[HSE06] Ti-Mn-Pd compound Ti3Mn2Pd [No. 123], cell parameters taken from Hf3Mn2Pd: calculated band gap = 0.00 eV
[GAM] Ru4Sr2Ge2AsP [No. 38]: calculated band gap = 0.00 eV
[HSE06] ZrTiAl6 [P-6m2]: calculated band gap = 0.00 eV
[r2SCAN+rVV10] InGaTe3 (indium gallium telluride) [No. 36], +1.5% [100] uniaxial strain: calculated band gap = 0.70 eV
[r2SCAN] chalcopyrite CuBS2: calculated band gap = 1.95 eV [experiment: band gap 3.61 eV (powder, UV-Vis diffuse reflectance)]
[HSE06] Ir4Bi4Se3S [R3]: calculated band gap = 1.22 eV
[HSE06] Zr-Al compound ZrAl2 [No. 191]: calculated band gap = 0.00 eV [experiment: ZrAl2 (P63/mmc): band gap 0 eV (a metal, no gap)]
[revTPSS] Zr-Pd compound ZrPd3 [No. 221]: calculated band gap = 0.00 eV
[HSE06] Sc-Ru-Ga compound Sc2Ru3Ga [No. 65]: calculated band gap = 0.00 eV
[rev-vdW-DF2] AlB2-type NbB2, (10-10) in-plane biaxial strain of -0.8%: calculated band gap = 0.00 eV [experiment: unstrained NbB2 (AlB2 type, P6/mmm): band gap 0 eV (a metal, no gap)]
[HISS] RbLiZnS2 [C2/c], +3% biaxial strain in the (100) plane: calculated band gap = 4.07 eV
[r2SCAN0+SOC] K4RbCsTe2H2 [No. 139]: calculated band gap = 3.90 eV